Simulation summary

compound  symmetry  case  theory  remark  result  observed
ceria (CeO<sub>2</sub>)  -  at 2 GPa  GGA-PBEsol  -  calculated E<sub>g</sub>^dir 2.082 eV  CeO2 (fluorite, Fm-3m) at ambient pressure: smallest direct gap = 3.37 eV (powder, diffuse reflectance)
GaAl<sub>2</sub>P<sub>3</sub>  P3m1, no. 156  -  GGA-PBEsol  -  lattice parameter along the a axis 3.861 Å; length of lattice vector c 9.457 Å; ρ 2.945 g/cc; average nearest-neighbor distance 2.363 Å  -
cubic BP  -  at 6 GPa  HSE06  -  calculated E<sub>g</sub>^dir 4.444 eV  BP (F-43m): smallest direct gap = 4.25 eV (film, photo- and electroreflectance)
BeZnS2  P-4m2  -  GGA-PBEsol  -  m<sub>e</sub>* 0.41 m0  -
BaZnSbF  P4/nmm, no. 129  keeping the SrZnSbF lattice  GGA-PBEsol  -  average nearest-neighbor distance 2.625 Å; ⟨d<sub>NN</sub>⟩ (Ba site, 4-fold coordination) 2.579 Å  -
delta′-LiAl<sub>3</sub>  Pm-3m, no. 221  -  revPBE  -  DOS near E<sub>F</sub> (about ±0.2 eV) 0.322 states/eV per atom; average band velocity magnitude at E<sub>F</sub> 11.54 10⁵ m/s  -
Heusler NbRu<sub>2</sub>Al  -  at 3 GPa  GGA-PBEsol  -  polycrystalline Poisson's ratio ν (Hill average) 0.288; polycrystalline longitudinal sound velocity 6.812 km s⁻¹; transverse wave speed c<sub>T</sub> in a polycrystalline solid 3.717 km s⁻¹; Debye temperature from elastic constants 509.9 K  -
O3-NaRhO<sub>2</sub>  R-3m, no. 166  -3% equibiaxial strain in (0001)  HSE06@PBE  -  calculated E<sub>g</sub>^dir 3.306 eV  unstrained NaRhO2 (R-3m): band gap = 1.8 eV (298 K, UV-vis diffuse reflectance)
CsCl-type RuGa  -  -1% equibiaxial strain in (110)  LDA  -  lowest zone-center optical phonon frequency (negative if imaginary) 222.6 cm-1  -
Ni3Si  Pm-3m  -1.6% uniaxial strain along [110]  GGA-PBEsol  doubtful  ρ(300 K) 33.6 micro-ohm cm  unstrained Ni3Si (Pm-3m): resistivity = 93 μΩ cm (293 K)
Sb<sub>4</sub>C<sub>3</sub>  R-3m, no. 166  -  GGA-PBEsol  -  V/N 18.3 Å³ per atom  -
cubic perovskite KMgF<sub>3</sub>  -  at 3 GPa  PBEsol+D3(BJ)  -  calculated band gap 7.58 eV  -